Computed values

Calculations on Mo (space group Im-3m) with r2SCAN yield a V/N of 15.6 Å3/atom. Experimentally, Mo (Im-3m) has a volume of 15.58 Å³/atom (diffraction).
With PBEsol, we obtain for TiSiCN (space group P4/mmm) a V/N of 9.2 Å3/atom.
With PBE+D3(BJ), we obtain for Al2PAs (space group P-4m2) (+2% (001) biaxial strain) a V/N of 21.9 Å3/atom.
Calculations on B2 TiRu (space group Pm-3m) with PBE+SOC yield a V/N of 14.6 Å3/atom. As measured, it has a volume of 14.42 Å³/atom (diffraction).
With SevenNet-0 (machine-learned potential), we obtain for TaTiC2 (space group P4/mmm) (1 + 1 superlattice) a V/N of 10.8 Å3/atom.
Calculations on germanium carbide (space group R-3m) (+2.4% (0001) biaxial strain) with PBE+D3(BJ) yield a V/N of 13.1 Å3/atom.
With rVV10, we obtain for B11 AgZr (uniaxial [110] strain of +2.4%) a V/N of 20.8 Å3/atom. Experimentally, unstrained AgZr (P4/nmm) has a volume of 19.85 Å³/atom (diffraction).
Calculations on GaAl3As4 (gallium aluminum arsenide) (space group P-4m2) with PET-OMAD-S (machine-learned potential) yield a V/N of 22.9 Å3/atom.
Calculations on zinc blende aluminium phosphide (space group F-43m) (+0.8% (110) biaxial strain) with WC yield a V/N of 20.7 Å3/atom.
Calculations on Cs2TeI6 (space group Fm-3m) (at 1.5 GPa) with LDA yield a V/N of 38.8 Å3/atom.
Calculations on cesium hexachloroselenate(IV) (space group Fm-3m) with LDA yield a V/N of 26.0 Å3/atom. When Cs2SeCl6 (Fm-3m) is measured, the volume is 30.00 Å³/atom (diffraction).
Calculations on NbTiMo2 intermetallic (space group Cmmm) with PET-OMat-S (machine-learned potential) yield a V/N of 16.5 Å3/atom.